{"formula": "Pd2Rb3CsH8", "sg": "P-4, tetragonal", "case": "P = 4 GPa", "xc": "LDA", "volume [Å³ per atom]": 16.7}
{"formula": "NbSn2TiS8", "sg": "P3m1, trigonal", "xc": "r2SCAN+D3(BJ)", "elastic constant C33 [GPa]": 37.03, "elastic constant C44 [GPa]": 10.81, "Poisson's ratio (Hill average)": 0.231}
{"formula": "VSn2PtS8", "sg": "P2/m", "case": "-3.6% uniaxial strain along [100]", "xc": "HSE06", "remark": "doubtful: the cells may be in different spin or electronic states, so their differences needn't come from the stated change", "largest spin moment on one atom [μB]": 1.108}
{"formula": "Co2Pt3Cu2", "sg": "R3m", "xc": "EAM (force field)", "lowest optical phonon at the zone centre (negative if imaginary) [cm⁻¹]": 34.99}
{"formula": "RhCdF6", "sg": "P-31c, trigonal", "xc": "PBEsol", "volume [Å³ per atom]": 13.6}
{"formula": "AlGaY2N4", "sg": "C2/m, monoclinic", "xc": "PBEsol", "calculated smallest direct gap [eV]": 1.639}
{"formula": "ZrGe2", "sg": "P6222", "xc": "r2SCAN", "volume [Å³ per atom]": 18.1, "expt.": "ZrGe2 (Cmcm): volume 17.78 Å³/atom (diffraction)"}
{"formula": "V3Ge", "sg": "Cmcm, orthorhombic", "xc": "PET-OMAD-S (machine-learned potential)", "volume [Å³ per atom]": 13.1, "expt.": "V3Ge (Pm-3n): volume 13.61 Å³/atom (diffraction)"}